Calculated properties

orthorhombic Al$_2$InN$_6$Sc$_3$ (Pmmm)
functional: r²SCAN
electron effective mass: 0.32 m0

trigonal CNSi$_2$Zr$_4$ (P-3m1), -0.75% biaxial strain in the (0001) plane
functional: LDA
volume per atom: 15 Å³/atom

tetragonal AlCu$_2$Ta (P4/mmm)
functional: LDA
DOS within ~0.2 eV of E$_F$: 0.486 states/eV per atom
mean Fermi speed: 5.896 10⁵ m/s
polycrystalline shear modulus in the Voigt-Reuss-Hill approximation: 72.59 GPa
Young's modulus (Voigt–Reuss–Hill average): 192.1 GPa
elastic stiffness coefficient c$_{11}$: 235.5 GPa
elastic stiffness coefficient c$_{12}$: 160.9 GPa

cubic perovskite CsF$_3$V
functional: r²SCAN
remark: doubtful
electron effective mass: 1.58 m0

monoclinic Ca$_2$Cd$_3$Se$_4$Te (Cm)
functional: PBEsol
lowest optical-branch frequency at the BZ center (negative for an imaginary mode): 28.47 1/cm

orthorhombic AlCu$_4$Ti (Cmmm)
functional: r²SCAN
electron-phonon coupling strength λ: 0.199
electronic mean free path at T = 300 K: 11.59 nm

BaBSe3 (P1)
functional: mBEEF
remark: doubtful
directionally averaged hole effective mass (harmonic mean): 2.259 m0

hexagonal C$_2$SSiTi$_4$ (P-6m2)
functional: PET-OMat-S (machine-learned potential)
polycrystalline shear modulus in the Voigt-Reuss-Hill approximation: 118.6 GPa
Young's modulus (Voigt–Reuss–Hill average): 289.1 GPa
elastic stiffness coefficient c$_{11}$: 300.0 GPa
elastic stiffness coefficient c$_{12}$: 91.39 GPa
elastic stiffness coefficient c$_{13}$: 104.7 GPa
elastic stiffness coefficient c$_{33}$: 343.5 GPa

stannite CdCu$_2$SiTe$_4$, +3% biaxial strain in the (110) plane
functional: SevenNet-l3i5+D3(BJ) (machine-learned potential)
volume per atom: 28 Å³/atom

tetragonal Al$_2$InNP$_2$ (I-4m2), +0.75% shear strain between [100] and [001]
functional: PET-OMAD-S (machine-learned potential)
strain energy E$_s$: -0.104 meV per atom
shearing stress: 0.119 GPa

cubic AgAuMgTi (F-43m)
functional: HSE06
remark: doubtful: it includes the strain energy of another functional's geometry
formation energy from the elements: -0.2 eV atom⁻¹

YCu2Al (R-3m)
functional: PBEsol
formation energy from the elements: -0.4 eV atom⁻¹

monoclinic As$_3$BIn$_4$Sb$_2$ (Cm)
functional: HSEsol+SOC
theoretical minimum direct energy gap: 0.278 eV

orthorhombic AsGeSe (Pnna)
functional: PET-OMat-S+D3(BJ) (machine-learned potential)
formation energy from the elements: -0.1 eV atom⁻¹

anatase O$_2$Ti, -2% biaxial strain in the (100) plane
functional: PBEsol
lowest optical-branch frequency at the BZ center (negative for an imaginary mode): 109.3 1/cm
direction-averaged lattice contribution to the thermal conductivity at 300 K: 10.04 W/m·K
phonon thermal conductivity perpendicular to the c-axis at 300 K: 12.32 W/m·K
c-axis lattice thermal conductivity at 300 K: 5.496 W/m·K
direction-averaged lattice contribution to the thermal conductivity at 300 K with every element isotopically pure: 10.08 W/m·K
experimental value: O2Ti (I41/amd): thermal conductivity 13.9 W/(m K) (film, 345 nm, in the basal plane, 295 K, beam-offset time-domain thermoreflectance), thermal conductivity 4.3 W/(m K) (film, 345 nm, along c, 295 K, time-domain thermoreflectance); O2Ti (anatase, I41/amd): thermal conductivity 5.7 W/(m K) (300 nm polycrystalline sputtered film, through-thickness, electrical conductivity below 3 S/m, pulsed light heating thermoreflectance)

monoclinic Se$_5$TeTi$_2$ (Pm)
functional: r²SCAN
DOS within ~0.4 eV of E$_F$: 0.178 states/eV per atom